r2SCAN run on CsBe2ScAl6V2O18 (space group #166) finished: mean atomic volume = 11.5 Å³/atom
r2SCAN run on NaSr7Al4Nb4O24 (space group #215) finished: mean atomic volume = 11.8 Å³/atom
r2SCAN0 run on Lu6Sc5AlO18 (space group #8) finished: mean atomic volume = 12.5 Å³/atom
r2SCAN run on MnRh2Ga2Al2 (space group #166) finished: mean atomic volume = 14.8 Å³/atom
r2SCAN run on Sc4Hf2C5 (space group #12) finished: mean atomic volume = 14.3 Å³/atom
r2SCAN run on Pd3Cl8 (space group R-3m) finished: mean atomic volume = 24.0 Å³/atom
r2SCAN run on Hf2IrN2 (space group I4/mmm) finished: mean atomic volume = 12.3 Å³/atom
r2SCAN+rVV10 run on AgMo6Te6 (space group #12) finished: mean atomic volume = 25.1 Å³/atom [experiment: volume = 24.63 Å³/atom (diffraction)]